Crystal & Symmetry & System & lab value & Functional & Remark & Result \\
\hline
In₂Ni₄Ir₂C & P4/mmm & - & - & MACE-MPA-0 (machine-learned potential) & without LO-TO splitting & highest Γ-point phonon frequency 600 cm-1 \\
NiGeO₃ & R3̄ & R-3 order with 62% unlike pairs & - & HSE06 & not the ground state & theoretical band gap 1.66 eV \\
Ni₃GeS₄ & Fmm2 & - & - & r²SCAN-L & - & DOS near EF (about ±0.4 eV) 0.820 states/eV per atom \\
In₂B₂PAs₃ & Cm & -0.75% biaxial strain in the (010) plane & - & HSE06 & - & theoretical band gap 0.45 eV \\
VO2 & P21/c & - & volume = 9.84 Å³/atom (diffraction) & LDA & - & average volume per atom 8.8 Å^3/atom \\
TiZrN₂ & C2 & -1.5% biaxial strain in the (010) plane & - & HSE06 & - & DOS near EF (about ±0.4 eV) 0.318 states/eV per atom \\
ZnS & P6₃mc & -1.2% uniaxial strain along [11-20] & unstrained ZnS (sphalerite, F-43m): band gap = 3.6 eV & PBEsol & - & theoretical lowest direct band-gap energy E_dir 2.061 eV \\
Al₃Ni₂Ru & P3̄m1 & - & - & LDA (VWN) & - & DOS near EF (about ±0.2 eV) 0.510 states/eV per atom \\
In2Ga3As3Sb2 & R3m & +1.5% uniaxial strain along [0001], other dimensions held & - & optPBE-vdW & - & strain energy 1.777 meV atom⁻¹; uniaxial stress (tension positive) 1.366 GPa \\
In6S7 & P21/m & +1.6% uniaxial strain along [010] & - & r2SCAN & - & strain energy 1.346 meV atom⁻¹; uniaxial stress (tension positive) 1.173 GPa \\
SmSF & P4/nmm & at 8 GPa & - & r2SCAN & - & DOS near EF (about ±0.2 eV) 0.770 states/eV per atom; degree of spin polarisation around EF 99.57 %; largest local magnetic moment (spin contribution) 4.956 Bohr magnetons \\
Ba3CaO4 & Cmmm & - & - & PBE0 & - & theoretical lowest direct band-gap energy E_dir 3.925 eV \\
1T-NbSe₂ & - & +2.4% uniaxial strain along [1-100] & - & r²SCAN+D3(BJ) & - & average Poisson strain -0.500 % \\
Sb₃Te₄ & R3̄m & - & - & r²SCAN+rVV10 & doubtful & DOS near EF (about ±0.2 eV) 0.464 states/eV per atom \\
bronze-phase TiO₂ & - & - & TiO2 (P42/mnm): volume = 10.38 Å³/atom (diffraction) & r2SCAN & - & average volume per atom 12.0 Å^3/atom \\
HfZr3Mo2Si4 & Amm2 & - & - & PBEsol & - & DOS near EF (about ±0.2 eV) 0.349 states/eV per atom \\
Al₂PtCo₃Ru₂ & Pmmm & - & - & HSE06 & doubtful: it relaxed to a cell whose proportions differ from the given one's by over 8% & average volume per atom 12.3 Å^3/atom \\
PVO₄ & Cmcm & - & ordered moment = 0.8 μB (for V, 2 K, neutron powder diffraction) & HSE06 & - & largest local magnetic moment (spin contribution) 1.843 Bohr magnetons \\
Pd₃Cr & I4/mmm & at 2.5 GPa & - & TM & - & net magnetic moment μ 0.74 Bohr magnetons per atom \\
PbInZn₄Hf₆ & I4/mmm & +2% biaxial strain in the (001) plane & - & PBEsol & - & DOS near EF (about ±0.4 eV) 0.755 states/eV per atom; mean in-plane stress (negative in compression) 2.395 GPa \\
CS₂ & Cmce & - & - & r²SCAN+D3(BJ) & doubtful & conduction-band effective mass 1.54 m_e \\
Si₁₃C & Imm2 & at 10 GPa & - & MEAM (force field) & - & average volume per atom 17.1 Å^3/atom \\
CuMoNbTi & Pmmm & +1.5% biaxial strain in the (001) plane & - & r2SCAN & - & DOS near EF (about ±0.4 eV) 0.850 states/eV per atom; strain energy 5.154 meV atom⁻¹; mean in-plane stress (negative in compression) 3.668 GPa \\
NiZn₂O₃ & P3̄m1 & - & - & PBEsol+DMFT & - & theoretical band gap 3.21 eV \\